{"formula": "IrLa6P2Se3", "sg": "P-1", "case": "Cl-on-Se substitution (Cl_Se) (site 2 of 2), 1 in 9", "xc": "SG4", "energy of substitution [eV]": 0.3}
{"formula": "ordered ReS0.5SeTe0.5", "sg": "P-1", "case": "free-standing 2D crystal, 2 layers", "xc": "rev-vdW-DF2", "me* [m0]": 1.71}
{"formula": "Y3Mn4Sn4", "sg": "Immm", "xc": "r²SCAN", "net magnetic moment μ [μB per atom]": 1.4}
{"formula": "SrMgIrO6", "sg": "P312", "xc": "r²SCAN", "calculated VBM–CBM gap [eV]": 0.0}
{"formula": "PtCu2Al", "sg": "C2/m", "case": "(010) surface, 6.9 Å film", "xc": "LDA", "remark": "doubtful", "DOS within ~0.2 eV of EF [states/eV per atom]": 0.391}
{"formula": "Ag4CuMg5", "sg": "P4/mmm", "xc": "GGA-PBEsol", "remark": "doubtful", "DOS within ~0.4 eV of EF [states/eV per atom]": 0.269}
{"formula": "RuZr5", "sg": "C2/m", "case": "Ti-on-Zr substitution (Ti_Zr) (13-fold site), 1 in 30", "xc": "r2SCAN+SOC", "DOS within ~0.4 eV of EF [states/eV per atom]": 1.091}
{"formula": "kotulskite (PdTe)", "sg": "P63/mmc", "case": "S substituting for Te, 1 in 16", "xc": "GGA-PBEsol", "DOS within ~0.4 eV of EF [states/eV per atom]": 0.523}
{"formula": "CeIS", "sg": "Pbca", "xc": "GGA-PBEsol", "volume [Å3/atom]": 29, "expt.": "volume 30.90 Å³/atom (diffraction)"}
{"formula": "AlCuPt2", "sg": "P4/mmm", "case": "In-on-Cu substitution (In_Cu), 1 in 8", "xc": "LDA", "DOS within ~0.4 eV of EF [states/eV per atom]": 0.220}
{"formula": "ordered Mg0.4Zn0.6Se(100) surface", "sg": "I-4m2", "case": "6.1 Å film", "xc": "r2SCAN+D3(BJ)-ATM", "E_vac − E_VBM [eV]": 5.9}
{"formula": "Ru2NiCu", "sg": "P4/mmm", "case": "(110) surface, 9.0 Å film", "xc": "r2SCAN+rVV10", "DOS within ~0.2 eV of EF [states/eV per atom]": 1.325}
{"formula": "SiC3N4", "sg": "Pm", "xc": "HSE", "calculated VBM–CBM gap [eV]": 2.6}
{"formula": "BeZn3Te2S2", "sg": "Cmm2", "xc": "LDA", "incompressibility [GPa]": 71}
{"formula": "Al3Hf12Sn", "sg": "P4/mmm", "case": "neutral Sn on the Al site (Sn_Al) (site 2 of 2), 32-atom cell, from the pure elements", "xc": "GGA-PBEsol", "formation enthalpy [eV]": -0.1}
{"formula": "ordered Cd0.25Zn0.75S0.75Te0.25(010) surface", "sg": "Cm", "case": "7.9 Å film", "xc": "HSE12s", "electron affinity [eV]": 3.3}
{"formula": "ordered ZnGe0.5Si0.5As2", "sg": "I-4", "xc": "GGA-PBEsol", "remark": "doubtful", "me* [m0]": 0.05}
{"formula": "CN5Nb4Ta2", "sg": "C2/m", "case": "neutral C on the N site (C_N) (next to 5 Nb and 1 Ta), 36-atom cell", "xc": "r²SCAN", "DOS within ~0.4 eV of EF [states/eV per atom]": 0.293}
{"formula": "hexagonal-diamond Ge", "sg": "P63/mmc", "case": "Br substituting for Ge, 1 in 48", "xc": "HSE", "calculated electronic gap between occupied and empty levels [eV]": 0.000}
{"formula": "FH2K3", "sg": "I4/mmm", "case": "O-on-F substitution (O_F), 1 in 9", "xc": "GGA-PBEsol", "energy of substitution [eV]": 4.1}
{"formula": "In4GaAlP6", "sg": "P3m1", "case": "neutral P vacancy (site 2 of 6), 48-atom cell", "xc": "HSE", "remark": "doubtful", "total spin magnetic moment of the cell [μ_B]": 0.500, "highest spin moment of any atom [μ_B]": 0.059}
{"formula": "CdHg4S2Se4Zn", "sg": "Cm", "xc": "HSE", "calculated VBM–CBM gap [eV]": 0.7}
{"formula": "BaNPd", "sg": "P4_2/mmc", "case": "C-on-N substitution (C_N), 1 in 8", "xc": "r²SCAN", "DOS within ~0.4 eV of EF [states/eV per atom]": 0.407}
{"formula": "Br2Cl3Cs2HfI", "sg": "Fmm2", "xc": "LDA", "remark": "doubtful: it includes the strain energy of another functional's geometry", "E_mix (ref. Cs2HfBr5I and Cs2HfCl5I, both I4mm) [meV/atom]": 3.265}